DFT results

| Compound | Symmetry | Case | Method | Remark | Result | lab value |
|---|---|---|---|---|---|---|
| trigonal S | P3_121 | - | PET-OMat-S+D3(BJ) (machine-learned potential) | - | cell volume per atom 23.0 Å³/atom | S (Fddd): volume = 25.52 Å³/atom (diffraction) |
| trigonal ordered Ga0.5Al0.5N | P3m1 | - | DFT (LDA) | - | calculated minimum direct energy gap 2.776 eV | - |
| anatase HfO2 | - | +1.2% shear, axes [110] and [001] | DFT (PBEsol) | without LO-TO splitting | ω_max(Γ) 658 cm-1 | unstrained HfO2 (P21/c): highest zone-centre phonon = 773 cm⁻¹ (Raman scattering) |
| trigonal CdZn2S2Te | P3m1 | (11-20)-plane biaxial strain: +1% | Stillinger-Weber (force field) | - | cell volume per atom 24.4 Å³/atom | - |
| trigonal ScGe2SbTe5 | P3m1 | -1% [11-20] uniaxial strain | PBE0 | - | calculated minimum direct energy gap 1.240 eV | - |
| cubic Mo6GaAs | Pm-3 | (001)-plane biaxial strain: +1% | PET-MAD-S 1.6 (machine-learned potential) | - | cell volume per atom 15.3 Å³/atom | - |
| orthorhombic In2GaSb2As | Imm2 | - | DFT (PBE) | - | elastic Debye temperature θD 217.1 K | - |
| rhombohedral La5YO9 | R3 | (0001)-plane biaxial strain: +3.6% | DFT (LDA) | - | hole conductivity effective mass (directional harmonic mean) 2.046 m_e | - |
| monoclinic CdAl4O7 | C2/c | +1.2% [100] uniaxial strain | PET-OMAD-S (machine-learned potential) | - | E(ε) − E(0) 0.638 meV/atom; uniaxial stress (+ tensile, − compressive) 1.381 GPa | - |
| trigonal ordered MoS0.5Se1.5 | P-3m1 | - | optB88-vdW | - | cell volume per atom 20.6 Å³/atom | - |
| Ti3CN2 | C2/m | - | GFN1-xTB (tight binding) | without LO-TO splitting | ω_max(Γ) 558 cm-1 | - |
| wurtzite SiGe | P63mc | - | PBE0 | - | calculated minimum direct energy gap 1.638 eV | - |
| rhombohedral ordered Mg0.5Zn0.5Se | R3m | - | PET-MAD-S 1.6 (machine-learned potential) | - | elastic stiffness c44 18.91 GPa | - |
| orthorhombic Bi2CrO5 | Cmc2_1 | - | PBE+U | - | enthalpy of formation -1.79 eV/atom | - |
| orthorhombic PtNiGe2 | Pmn2_1 | (001) in-plane biaxial strain of +1%, no out-of-plane cell relaxation | r2SCAN+rVV10 | - | D(E) averaged from about 0.2 eV below to about 0.2 eV above EF 0.319 states/eV per atom | - |
| monoclinic Bi2TaSbO8 | Cm | (010)-plane biaxial strain: +1.5% | DFT (PBEsol) | - | effective mass of electrons 1.02 m_e | - |